When tantalum oxide (Ta₂O₃) (space group P4/mmm) is calculated with r2SCAN, the volume is 14 Å³/atom.
When AlB2-type NbB₂ (nonmagnetic calculation) is calculated with r2SCAN, the volume is 9 Å³/atom.
We ran r2SCAN on Sr2MgPt2 (space group Immm) and found that its volume is 25 Å³/atom.
We ran r2SCAN on GeAs₂O₇ (space group P2₁) and found that its volume is 13 Å³/atom.
We ran r2SCAN+U on lithium aluminum vanadium oxide (Li₂Al₂VO₅) (space group C2/m) and found that its volume is 8 Å³/atom.
When Ag2CdSiSe2S2 (space group C2) is calculated with r2SCAN, the volume is 24 Å³/atom.
We ran r2SCAN on Ta4Re (space group I4/m) and found that its volume is 17 Å³/atom.
When akimotoite (MgSiO3) (space group R-3) is calculated with r2SCAN, the volume is 9 Å³/atom. Measurements on it find a volume of 8.75 Å³/atom (diffraction).
We ran r2SCAN on intermetallic Ac₂NiPdIn (space group Pmc2₁) and found that its volume is 26 Å³/atom.
We ran r2SCAN on Gd2BeB2O7 (space group P-421m) and found that its volume is 10 Å³/atom.
When magnesium iridium tungsten oxide (Mg₃IrW₄O₁₆) (space group P2/c) is calculated with r2SCAN+U, the volume is 11 Å³/atom.
When Li2Ti2Ge2O9 (space group P-3c1) is calculated with r2SCAN, the volume is 10 Å³/atom.
When VO₂F (space group P2₁/c) is calculated with r2SCAN+U+rVV10, the volume is 11 Å³/atom.
When intermetallic Mn₅Rh₄Au₄Sn (space group P4/nmm) is calculated with r2SCAN, the volume is 16 Å³/atom.
We ran r2SCAN on intermetallic Ta₂₇Re₂₆ (space group Pm3̄m) (nonmagnetic calculation) and found that its volume is 16 Å³/atom.
When LuRh (space group Pm-3m) is calculated with r2SCAN, the volume is 19 Å³/atom. Experimentally, LuRh (Pm-3m) has a volume of 18.53 Å³/atom (diffraction).
We ran r2SCAN on CaBiO(CO3)F (space group Pca21) and found that its volume is 12 Å³/atom. Experimentally, CaBiO(CO3)F (Pmmn) has a volume of 12.23 Å³/atom (diffraction).
We ran r2SCAN+rVV10 on K2OsO3 (space group Immm) and found that its volume is 17 Å³/atom.
When scandium hafnium nitride (Sc₈Hf₆N₉) (space group R3̄m) is calculated with r2SCAN, the volume is 14 Å³/atom.
We ran r2SCAN on Hf₄O₇(TeO₃) (space group P2₁) and found that its volume is 12 Å³/atom.
We ran PBEsol on thorium cobalt gallium hydride (ThCoGaH₂) (space group P6₃/mmc) and found that its volume is 12 Å³/atom.
We ran r2SCAN+U+rVV10 on VSbO5 (space group P41212) and found that its volume is 15 Å³/atom.
We ran r2SCAN on cesium lanthanum titanium oxide (Cs₂La₂Ti₃O₁₀) (space group P2₁/c) and found that its volume is 15 Å³/atom.
We ran r2SCAN on potassium niobium oxide (KNbO₂) (space group Cm) and found that its volume is 13 Å³/atom.